Fe9Y4Ge5 (R3m) was studied in DFT-PBE, where its formation energy equals -0.3 eV/atom.

Within SevenNet-0 (machine-learned potential), Ti3SrCa2O9 (Amm2) is found to have a lowest optical phonon at the zone centre (negative if imaginary) of 72.10 cm⁻¹.

M'-LuTaO4 (P2/c) (+1.5% uniaxial strain along [010]) was studied in DFT (r2SCAN), where its hole mass (harmonic mean over directions) equals 1.852 m_e, its energy relative to the unstrained cell equals 0.687 meV/atom and its uniaxial stress, positive in tension equals 1.287 GPa.

Zn3S2Te (I-4m2) was studied in WC, where its volume equals 22 Å³/atom.

Within SevenNet-0+D3(BJ) (machine-learned potential), AlSc2N3 (I4/mmm) (uniaxially strained by +2% along [110]) is found to have a volume of 10 Å³/atom.

AgRu2Rh (P3m1) (at the lattice parameters of RhCo2Ag) was studied in AM05, where its calculated band gap equals 0.0 eV.

Within DFT-PBE, VHoB3C (Pbam) is found to have a volume of 10 Å³/atom.

Within DFT-PBEsol, Zr2PbBaO6 (Pmm2) (uniaxially strained by +1% along [001]) is found to have a longest distance from Zr to its first shell of neighbours of 2.192 Å and a mean transverse strain of -0.251 %.

Within vdW-DF-cx, hexagonal close-packed Tc (uniaxially strained by -1.2% along [1-100]) is found to have a density of states within about 0.2 eV of the Fermi level of 0.975 states/eV per atom, a mean Fermi velocity of 5.255 10⁵ m/s, an energy relative to the unstrained cell of 2.193 meV/atom and a uniaxial stress, positive in tension of -4.334 GPa.

Within PBEsol+D3, AlInGa2O6 (P-3m1) (+1% biaxial strain in the (0001) plane) (remark: doubtful) is found to have a hole mass (harmonic mean over directions) of 1.916 m_e.

Experimentally, unstrained CdCl2 (R-3m) has a band gap of 6.4 eV (single crystal, near-normal-incidence reflectance). CdCl2 (R-3m) (-1.5% (0001) biaxial strain) was studied in r2SCAN+D3(BJ), where its calculated smallest direct gap equals 4.380 eV.

MoV2TaO6 (R3) (+1% [0001] uniaxial strain, lateral dimensions fixed) was studied in DFT-PBE, where its density of states within about 0.2 eV of the Fermi level equals 0.449 states/eV per atom, its spin polarisation near the Fermi level equals 75.19 %, its largest spin moment on one atom equals 1.484 μB, its energy relative to the unstrained cell equals 1.100 meV/atom and its uniaxial stress, positive in tension equals 3.802 GPa.

Nb2S3Se (P-6m2) was studied in optB88-vdW (remark: doubtful), where its density of states within about 0.4 eV of the Fermi level equals 0.708 states/eV per atom.

A two-dimensional crystal of MoSTe (under an in-plane biaxial strain of -1.5%) was studied in PET-MAD-S 1.6 (machine-learned potential), where its energy relative to the unstrained cell equals 5.367 meV/atom and its mean in-plane stress, positive in tension equals -1.820 N/m.

Within DFT-PBE, LaLi3PAs (P3m1) is found to have an elastic constant C13 of 22.78 GPa, an elastic constant C33 of 118.0 GPa, an elastic constant C44 of 41.96 GPa, a Poisson's ratio (Hill average) of 0.195, a longitudinal speed of sound in a polycrystal of 5.257 km/s and a transverse speed of sound in a polycrystal of 3.236 km/s.

MoSnCaO6 (P312) was studied in MACE-MPA-0 (machine-learned potential), where its elastic constant C44 equals 34.71 GPa, its Poisson's ratio (Hill average) equals 0.303, its longitudinal speed of sound in a polycrystal equals 5.718 km/s, its transverse speed of sound in a polycrystal equals 3.040 km/s and its elastic Debye temperature equals 420.4 K.

ScYCe2O6 (P3m1) was studied in DFT-PBE, where its net magnetic moment equals 0.2 μB/atom.

Ga4P3As (Pm) was studied in PET-MAD-S 1.6+D3(BJ) (machine-learned potential), where its bulk modulus equals 78 GPa.

AlNbTiC (P-6m2) was studied in DFT (r2SCAN), where its density equals 5.274 g/cm³ and its mean distance to the nearest neighbour equals 2.317 Å.

Within SevenNet-l3i5 (machine-learned potential), WTa7CN5 (Amm2) (remark: without LO-TO splitting) is found to have a highest zone-center phonon frequency of 596 cm-1.

Sn2S3Se (P3m1) (-2.4% biaxial strain in the (0001) plane) was studied in HSE06@PBE, where its calculated smallest direct gap equals 1.724 eV.

Sn2W (P6222) was studied in DFT-PBE, where its density equals 11.69 g/cm³, its mean distance to the nearest neighbour equals 2.924 Å, its lattice constant a equals 5.248 Å, its lattice constant c equals 7.524 Å and its mean distance from the Sn site to its 10 nearest neighbours equals 2.991 Å.

pseudobrookite Ti2MgO5 (+6.75% shear deformation between [010] and [001]) was studied in GFN1-xTB (tight binding), where its energy relative to the unstrained cell equals 8.909 meV/atom and its shear stress equals 4.273 GPa.

In the lab, unstrained MgF2 (P42/mnm) shows a static permittivity of 5 (bulk value). Within DFT-PBEsol, tetragonal MgF2 (-3.6% (001) biaxial strain) is found to have a static dielectric constant of 6.

Within DFT-PBEsol, AlBN2 (R3m) (at 10 GPa) is found to have a static dielectric constant of 9.

Ir3Ti3GeSi2 (P-6) was studied in SevenNet-0 (machine-learned potential), where its lowest optical phonon at the zone centre (negative if imaginary) equals 58.29 cm⁻¹.

Within DFT-PBEsol, NbNiSi2 (I-4m2) is found to have a density of states within about 0.2 eV of the Fermi level of 0.399 states/eV per atom and a mean Fermi velocity of 4.227 10⁵ m/s.

SnTiBa2O6 (P4/mmm) (-1.5% (110) biaxial strain) was studied in DFT-PBEsol, where its lattice constant a equals 5.720 Å, its lattice constant c equals 4.012 Å, its density equals 6.800 g/cm³, its mean distance to the nearest neighbour equals 2.149 Å, its shortest distance from Sn to its first shell of neighbours equals 2.006 Å and its longest distance from Sn to its first shell of neighbours equals 2.103 Å.

Within PBE+D3(BJ), InGaTe2 (P-3m1) is found to have a density of 5.602 g/cm³, a mean distance to the nearest neighbour of 2.696 Å, a lattice constant a of 4.188 Å, a lattice constant c of 34.32 Å and a mean distance from the Te site to its 3 nearest neighbours of 2.774 Å.

In experiments on Rh (Fm-3m), the shear modulus is 150 GPa (fcc), the Young's modulus is 379 GPa (293 K, low reliability), the C11 is 413 GPa (single crystal), the C12 is 193.5 GPa (single crystal, 300 K), the C44 is 184 GPa (single crystal) and the Poisson's ratio is 0.26 (polycrystal, 295 K). Within GFN1-xTB (tight binding), Rh is found to have a shear modulus (Hill average) of 89.07 GPa, a Young's modulus (Hill average) of 231.8 GPa, an elastic constant C11 of 302.6 GPa, an elastic constant C12 of 139.8 GPa, an elastic constant C44 of 94.56 GPa and a Poisson's ratio (Hill average) of 0.301.

Pb6S5Se (C2/m) (at 1 gigapascals) was studied in DFT-PBEsol (remark: doubtful: the gap is so narrow that the bands may be crossed or inverted), where its calculated smallest direct gap equals 0.121 eV.

Within DFT-PBEsol, Cu2Li2TeO6 (C2/m) is found to have a mean distance from the Li site to its 6 nearest neighbours of 2.183 Å.